At the PBEsol level, GdGa2AlO6 [R3] shows a maximum local spin moment of 6.780 μB. According to PBE, WGeSi [Cm, No. 8] has a ΔHf of -0.11 eV per atom. At the r²SCAN level, rock-salt AgCl [Fm-3m] (remark: without LO-TO splitting) shows a highest phonon wavenumber at q = 0 (without LO–TO splitting) of 116 cm^-1. Measurements on AgCl (Fm-3m) find a highest zone-centre phonon of 119 cm⁻¹ (25 K, far-infrared reflection). According to r²SCAN, A7 antimony (+2.25% isotropic strain within the (0001) plane) has a mean atomic volume of 31.9 Å³ per atom. Measurements on unstrained Sb (R-3m) find a volume of 30.14 Å³/atom (diffraction). According to r²SCAN, glaserite-type K3NaSe2O8 [P-3m1, No. 164] (-3% uniaxial strain parallel to [1-100]) has an average lateral strain of 0.741 %. At the LDA level, germanium diselenide [P3221, No. 154] shows a crystal density of 5.115 g/cm^3, a nearest-neighbor distance averaged over all atoms of 2.376 Å, a lattice parameter a of 5.975 Å, a unit-cell parameter c of 7.264 Å and an average distance from the Se site to its 2 nearest neighbors of 2.379 Å. In experiments on GeSe2 (orthorhombic), the density is 4.345 g/cm³. According to PBEsol, Nb2Cd3Bi4 [P-43m, No. 215] has a ΔHf of 0.52 eV per atom. At the LDA level, Sn2GeSiO8 [Pmmm, No. 47] (remark: doubtful: it includes the strain energy of another functional's geometry) shows a ΔHf of -2.03 eV per atom.